First-principles data

formula & space group & theory & volume [Å³/atom] & experiment \\
\hline
Sc3C4 & P4/mnc & r²SCAN & 12.5 & - \\
Ba3Tb4O9 & P21 & r²SCAN & 17.3 & - \\
OF$_2$ & Aea2 & HSEsol & 20.3 & - \\
Ba$_2$TaMoO$_6$ & Fm-3m & r2SCAN+U & 13.9 & - \\
Li$_2$Ti$_3$Pt$_2$AuIn$_3$ & I-4m2 & HSEsol & 16.6 & - \\
Np$_2$Fe$_3$Co & P6$_3$/mmc & r²SCAN & 15.8 & - \\
Ba$_5$Bi$_6$O$_{18}$ & P1 & r²SCAN & 15.9 & - \\
Ti$_3$NbC$_3$N & P4/mmm & r²SCAN & 10.3 & - \\
AlWO$_4$ & Cmmm & r2SCAN+U & 10.1 & AlWO4 (C2/m): volume 9.78 Å³/atom (diffraction) \\
Sc$_2$OS$_2$ & Immm & HSE06 & 17.5 & - \\
CdSb2 & P21/c & r2SCAN+rVV10 & 35.3 & - \\
SbAsO$_4$ & P-1 & r2SCAN+rVV10 & 14.4 & SbAsO4 (P21/m): volume 14.65 Å³/atom (diffraction) \\
LiLaPt$_2$O$_4$ & P4$_2$/mmc & r²SCAN & 12.5 & - \\
BaReOs$_3$Si$_4$ & Cm & r²SCAN & 17.5 & - \\
ScAlTeO$_6$ & P312 & HSE06 & 10.8 & - \\
Zn$_5$Se$_3$Cl$_4$ & C2/m & HSE06 & 26.4 & - \\
LaDyTi$_2$O$_5$S$_2$ & I4mm & r²SCAN & 15.5 & - \\
CdV$_4$O$_{11}$ & Cmcm & r²SCAN & 14.1 & - \\
Ba$_4$AgHgGeAs & P4/mmm & r2SCAN+rVV10 & 32.6 & - \\
two-layer pseudowollastonite (CaSiO$_3$) & - & r²SCAN & 13.2 & volume 13.27 Å³/atom (diffraction) \\
TiWMoO$_8$ & P2$_1$ & r2SCAN+rVV10 & 11.5 & - \\
Hf$_4$TaReTe$_4$ & Cmmm & r2SCAN+rVV10 & 23.2 & - \\
TiAuAl & P63/mmc & r²SCAN & 16.4 & - \\
Ca$_3$YSe$_3$I & Pm-3m & r2SCAN+rVV10 & 26.0 & - \\
MnBeB3 & P2/m & r²SCAN & 7.6 & - \\
Nb$_{19}$Ge$_5$ & P-3 & r²SCAN & 17.2 & - \\
PtSeS & F-43m & HSE06 & 22.3 & - \\
SrNiO$_3$ & C2/m & r2SCAN+U+rVV10 & 11.4 & - \\
Hf2ON2 & P1 & r²SCAN & 12.7 & - \\
Ti & R-3m & r2SCAN+D4 & 17.3 & Ti (P63/mmc): volume 17.66 Å³/atom (diffraction) \\
CdZn$_3$Mn$_4$S$_8$ & Cmm2 & r²SCAN & 21.1 & - \\
PbAs2O6 & P63/mcm & r²SCAN & 12.7 & - \\